PET-OMat-S (machine-learned potential) run on Hf2Fe2Ir2AlGa [P-4m2] finished: volume = 14.8 Å³/atom
GGA-PBEsol run on Y2NiO4 [I4/mmm] finished: volume = 11.6 Å³/atom
PET-OMAD-S+D3(BJ) (machine-learned potential) run on niobium pentafluoride [P4/n] finished: volume = 14.1 Å³/atom [lab value: NbF5 (C2/m): volume 14.72 Å³/atom (diffraction)]
HSE06 run on MgMo5S8 [F-43m] finished: volume = 18.2 Å³/atom
CHGNet 0.3.0 (machine-learned potential) run on hcp ruthenium, biaxial ε∥ = -0.8%, (0001) plane finished: volume = 13.9 Å³/atom [lab value: unstrained Ru (P63/mmc): volume 13.55 Å³/atom (diffraction)]
GGA-PBEsol run on Sc4Ni3In [R-3m] finished: volume = 16.8 Å³/atom
PET-MAD-S 1.6+D3(BJ) (machine-learned potential) run on delafossite LaCuO2 [R-3m], +3% biaxial strain in the (11-20) plane finished: volume = 18.3 Å³/atom [lab value: unstrained LaCuO2 (R-3m): volume 18.10 Å³/atom (diffraction)]
r²SCAN run on MgCd3Zn2S6 [P3m1], biaxial ε∥ = -3%, (11-20) plane finished: volume = 22.4 Å³/atom
optB88-vdW run on Ta2CoSi2 [P4/mbm] finished: volume = 14.3 Å³/atom
r²SCAN run on W2Co3NiSi6 [R3m] finished: volume = 13.4 Å³/atom
r²SCAN run on MnFe7 [Im-3m] (remark: doubtful) finished: volume = 12.1 Å³/atom
PET-OMat-S (machine-learned potential) run on CdZnS2 [P-4m2] finished: volume = 23.0 Å³/atom